Simulation summary

- YSc3Te2 (space group C2/m): r²SCAN+rVV10 resistivity times mean free path along worst axis 74.5 ×10⁻¹⁶ Ω m², spin polarisation of current -10 %
- Cs2TlAsBr6 (space group Fm-3m): r²SCAN+rVV10 mean Bader basin volume (Cs) 42.5 Å³, mean Bader basin volume (Tl) 27.3 Å³, mean Bader basin volume (As) 15.7 Å³, mean Bader basin volume (Br) 39.5 Å³
- FeNi2PtN (space group P4/mmm): r2SCAN meta-GGA states at Fermi level with spin-orbit coupling 0.53 per eV per atom, cohesive energy with spin-orbit coupling 4.89 eV/atom
- Tl2CrNpSe4 (space group P2/m): r²SCAN+rVV10 energy of formation -1.0 eV/atom
- Ti5Si4 (space group P41212): r2SCAN meta-GGA electrons per atom (filled shells, Ti 3d) 3.0, band centre from the Fermi level (filled shells, Ti 3d) -1.66 eV, electrons per atom (filled shells, Si 3p) 3.1, band centre from the Fermi level (filled shells, Si 3p) -3.15 eV
- TiRh3Zn2 (space group P4/mmm): r2SCAN meta-GGA mean Bader basin volume (Ti) 8.8 Å³, mean Bader basin volume (Rh) 17.3 Å³, mean Bader basin volume (Zn) 10.9 Å³
- La6Bi2ON (space group Fm-3m): r²SCAN+rVV10 energy of formation -1.5 eV/atom
- ScMgBi2 (space group R3m): r²SCAN+rVV10 mean Bader charge (Sc) 1.50 e, mean Bader charge (Mg) 1.55 e, mean Bader charge (Bi) -1.52 e
- VPO4 (space group Pnma): r²SCAN+U volume 12 Å³/atom; vs experiment: VPO4 (Cmcm): volume 10.65 Å³/atom (diffraction)
- SrMgCr2O8 (space group P-3m1): r2SCAN meta-GGA volume 14 Å³/atom
- Ba2CuPtO6 (space group P-3m1): r²SCAN+U mean Bader basin volume (Ba) 23.3 Å³, mean Bader basin volume (Cu) 7.6 Å³, mean Bader basin volume (Pt) 11.5 Å³, mean Bader basin volume (O) 13.0 Å³
- Ir2HfGa (space group I4/mmm): r2SCAN meta-GGA quadrupole coupling size (Ga) 4.76 MHz, highest NQR line (Ga) 2.38 MHz
- Sr2Ir3Ga9 (space group C2/c): r2SCAN meta-GGA states at Fermi level with spin-orbit coupling 0.34 per eV per atom
- GaCrO3 (space group C2/c): r²SCAN+U elastic constant (C44) 104 GPa, elastic constant (C55) 75.7 GPa, elastic constant (C66) 62.7 GPa, elastic constant (C15) 4.7 GPa, elastic constant (C25) 21.6 GPa, elastic constant (C35) -7.3 GPa
- Co3Rh2 (space group Immm): r2SCAN meta-GGA site moments (Rh) 0.91 μB
- ScPt2Al2 (space group P21/m): r2SCAN meta-GGA mean Bader charge (Sc) 1.69 e, mean Bader charge (Pt) -2.76 e, mean Bader charge (Al) 1.92 e
- Fr2KYAt6 (space group Fm-3m): r²SCAN+rVV10 distance to the next valence band 0.00 eV
- CuAm2(SO4)2(TeO3)2 (space group P-1): HSE06 hybrid DFT theoretical least direct gap 3.43 eV
- K2NaPaTe4 (space group P2/m): r²SCAN+rVV10 volume 36 Å³/atom
- V12IrGe3 (space group Pmmm): r2SCAN meta-GGA plasma frequency 2.32 eV, rms Fermi velocity 1.57 ×10⁵ m/s, resistivity times mean free path 16.1 ×10⁻¹⁶ Ω m², lowest plasma frequency 2.20 eV, highest plasma frequency 2.41 eV, resistivity times mean free path along best axis 14.5 ×10⁻¹⁶ Ω m²
- Y5In6 (space group Immm): r2SCAN meta-GGA electrons per atom (filled shells, Y 4d) 2.1, band centre from the Fermi level (filled shells, Y 4d) -1.95 eV, electrons per atom (filled shells, In 5s) 1.2, band centre from the Fermi level (filled shells, In 5s) -5.70 eV, electrons per atom (filled shells, In 5p) 2.1, band centre from the Fermi level (filled shells, In 5p) -2.10 eV
- LaTh3Bi4 (space group Cmmm): r²SCAN+rVV10 mean Bader charge (La) 1.47 e, mean Bader charge (Th) 1.67 e, mean Bader charge (Bi) -1.62 e
- NaCd2InTe4 (space group I-42m): r²SCAN+rVV10 mean electron mass 0.15 m_e
- Ba3ScIrO6 (space group R-3c): r²SCAN shifted to the HSE06 gap onset of direct absorption at 1 per μm 3.55 eV, theoretical onset above band gap 0.00 eV, onset of direct absorption at 10 per μm 3.78 eV, direct absorption at 589 nm 0.00 per μm, efficiency of an ideal solar cell 0.5 μm thick by direct absorption 1.0 %